- Ca2InSbAs (P21/m): r2SCAN+rVV10 unsigned quadrupole coupling constant (QCC) of Sb 398 MHz, highest-frequency Sb NQR line 114 MHz, Vzz at the As nucleus 13.0 ×10²¹ V/m², ηQ(As) 0.40, unsigned quadrupole coupling constant (QCC) of As 97.5 MHz, highest-frequency As NQR line 50.0 MHz
- barium diselenite (BaSe2O5) (C2/c): r2SCAN+rVV10 shifted to the HSE06 gap direct-transition absorption onset at α = 1 × 10⁴ cm⁻¹ 4.47 eV, theoretical offset of the absorption onset above the band gap 0.14 eV, direct-transition absorption onset at α = 10 × 10⁴ cm⁻¹ 4.49 eV, 589 nm absorption coefficient due to k-conserving transitions 0.00 per μm, ideal solar cell efficiency for a 0.5 μm thick absorber with direct absorption only 0.0 %
- CuICl (P-1): r2SCAN+rVV10 Cu-site μ_spin magnitude (incl. SOC) 0.42 Bohr magnetons, I-site μ_spin magnitude (incl. SOC) 0.18 Bohr magnetons
- tungsten dinitride (WN2) (Fd-3m): r²SCAN V/N 25.6 Å³/atom; vs expt.: WN2 (R-3m): volume = 13.18 Å³/atom (diffraction)